First-principles data

- Pd2AgZn6 (space group P-62m), (10-10) surface, 6.4 Å film: DFT-r2SCAN work function φ 4.58 eV
- Ca5Ge3O11 (space group P-1): DFT-r2SCAN ΔHf -2.72 eV/atom
- pyrite-type PbO2 (space group Pa-3), S substituting for O, 1 in 32: HISS calculated maximum gap around the Fermi energy 0.449 eV, calculated E_LUMO − E_HOMO 0.449 eV [expt.: undoped PbO2 (β, P42/mnm): optical gap 1.7 eV]
- HfTi3Si4 (space group Pmc21), neutral Hf vacancy, 32-atom cell, from the pure elements: DFT-HSE06 (remark: doubtful: it includes the strain energy of another functional's geometry) formation energy 3.74 eV
- AlCaCuZn (space group R3m): PET-OMAD-S (machine-learned potential) lowest zone-centre optic mode frequency (negative when imaginary) 109.0 1/cm
- Cu2Zn3 (space group Fdd2): PET-OMat-S (machine-learned potential) volume 13.4 Å³ per atom
- PdSnY (space group P31m), Pt_Pd (next to 6 Sn and 3 Y), 1 in 9: DFT-HSE06 substitution energy -0.42 eV
- Au3Pt4Zn (space group Fmm2): PET-OMAD-S (machine-learned potential) Voigt–Reuss–Hill shear modulus 36.83 GPa, Young's modulus (Voigt–Reuss–Hill average) 104.2 GPa, highest zone-center phonon frequency of the computed cell 180.6 1/cm, E_mix (ref. PtZn and PtAu, both Pmmn) -7.573 meV/atom, ν_VRH 0.414, vL (polycrystal) 3.619 km s⁻¹
- Ag2CdSnSTe3 (space group Cm), Zn substituting for Cd, 1 in 4: DFT (LDA) (remark: doubtful: the k-points may have missed a band edge, or a crossing of bands) calculated E_LUMO − E_HOMO 0.000 eV
- Cu7Si (space group Fm-3m), Va_Cu^0 (next to 10 Cu and 2 Si), 32-atom cell, Si-rich: DFT-r2SCAN formation energy 0.93 eV
- Zn2GaNO2 (space group Cmc21), (100) surface, 14.4 Å film: vdW-DF3-opt1 EA 4.54 eV
- CaCuSn(100) slab (space group P4/nmm), 8.9 Å film: DFT-HSE06 (remark: doubtful: it includes the strain energy of another functional's geometry) surface energy 0.85 J m-2
- CrIr5, (10-10) film, about 12 Å thick ({11-20} on the underlying hexagonal axes), with Ni for the outermost Ir: DFT-r2SCAN (remark: doubtful: the cells may be in different spin or electronic states, so their differences needn't come from the stated change) average DOS within approximately ±0.2 eV of the Fermi level 0.948 states/eV per atom
- BaCa6Se8Sr (space group Imm2): DFT-HSE06 volume 28.3 Å³ per atom
- In5AlP5As (space group Cm): RS-DDH calculated maximum gap around the Fermi energy 1.349 eV, calculated E_LUMO − E_HOMO 1.349 eV
- Li4CuNCl2 (space group Immm), (100) surface, 5.4 Å film: DFT-PBEsol surface energy 0.97 J m-2
- AgCd2GaSe4(100) slab (space group I-42m), 6.0 Å film: MACE-MPA-0 (machine-learned potential) surface energy 0.46 J m-2
- ordered PbS0.5Te0.5 (space group Pmc2_1), Ga_Pb (6-fold site), 1 in 16: DFT-PBEsol substitution energy 0.38 eV
- CCaCo (space group P4/nmm): DFT-PBEsol volume 15.0 Å³ per atom
- silica (space group I-42d), Mg_Si, 1 in 16: r²SCAN+rVV10 substitution energy 7.49 eV
- MoS3SeW, sheet: rev-vdW-DF2 (remark: doubtful) EA 4.01 eV
- FeCo2Pt (space group I-4m2): DFT-PBEsol bulk elastic modulus 232 GPa
- Al4CoPt2 (space group R-3m), Va_Pt^0, 28-atom cell: OFR2 average DOS within approximately ±0.4 eV of the Fermi level 0.273 states/eV per atom
- HfN3NbTa (space group P3m1), Va_Ta^0 (site 2 of 2), 48-atom cell: rev-vdW-DF2 average DOS within approximately ±0.4 eV of the Fermi level 0.284 states/eV per atom
- ordered Mg0.5Cd0.5S(100) slab (space group Pna2_1), 3.5 Å film: HSEsol EA 2.98 eV
- Co2FeNi2 (space group R3m): MACE-MPA-0 (machine-learned potential) single-crystal elastic constant C44 73.99 GPa, ν_VRH 0.300, vL (polycrystal) 5.861 km s⁻¹, polycrystalline transverse sound velocity 3.135 km s⁻¹, Debye temperature from elastic constants 466.3 K
- TlSe-type In0.5Ga0.5Se(100) slab, 12.2 Å film: DFT-r2SCAN work function φ 5.19 eV
- K2NiF4 (space group I4/mmm): DFT-HSE06 (remark: not the ground state) volume 15.3 Å³ per atom [expt.: volume 14.99 Å³/atom (diffraction)]
- CoFe4Mn (space group P3m1), Mn_Fe^0 (next to 3 Co, 6 Fe and 3 Mn), 54-atom cell: r²SCAN+rVV10 average DOS within approximately ±0.4 eV of the Fermi level 1.277 states/eV per atom
- AuCoSn6(11-20) slab (space group R-3), 12.6 Å film: DFT-HSE06 (remark: doubtful: it includes the strain energy of another functional's geometry) surface energy 0.67 J m-2
- magnesium hexafluorotitanate (space group R-3), Sb_Ti, 1 in 4: DFT (LDA) (remark: doubtful: it includes the strain energy of another functional's geometry) substitution energy 7.45 eV
- scandium aluminate perovskite, Co_Sc, 1 in 8: DFT-r2SCAN net spin magnetization integrated over the cell 4 μB, highest spin magnetic moment among all atomic sites 2.948 μB